Calculated properties

Compound	Symmetry	Case	Theory	Remark	top zone-centre optical mode [cm^-1]	observed
GeTiO4	#186	-	r2SCAN+D3(BJ)	without LO-TO splitting	1058	-
delta-tungsten mononitride	#187	(0001)-plane biaxial strain: +1%	LDA	without LO-TO splitting	498	-
GeSi7	#25	-	GFN1-xTB (tight binding)	without LO-TO splitting	441	-
WSSe	#164	under uniaxial strain of -0.75% in the [11-20] direction	GFN1-xTB (tight binding)	without LO-TO splitting	427	WSSe (P3m1): highest zone-centre phonon 422 cm⁻¹ (film, 1 layer, 10 K, Raman)
tin disulfide	-	sheet	PBEsol	without LO-TO splitting	357	-
Sc3InN4	#65	(001)-plane biaxial strain: -1.2%	PBEsol	without LO-TO splitting	634	-
Hf3ZrO8	#111	-3% strain along [001], no Poisson relaxation	r2SCAN	without LO-TO splitting	732	-
tetragonal tungsten trioxide	#129	(001)-plane biaxial strain: +0.8%	PET-MAD-S 1.6 (machine-learned potential)	without LO-TO splitting	993	-
WMoS2Se2	#187	+3% biaxial strain in (0001), no Poisson relaxation	PET-OMAD-S+D3(BJ) (machine-learned potential)	without LO-TO splitting	431	-
InGaAl2P4	#156	-	MACE-MPA-0 (machine-learned potential)	without LO-TO splitting	436	-
w-aluminum nitride	-	+2% strain along [0001], no Poisson relaxation	PBE+D2	without LO-TO splitting	698	AlN (F-43m): highest zone-centre phonon 646 cm⁻¹ (film, infrared spectroscopic ellipsometry)
BeCd2Te3	P3m1	-	PBEsol	without LO-TO splitting	462	-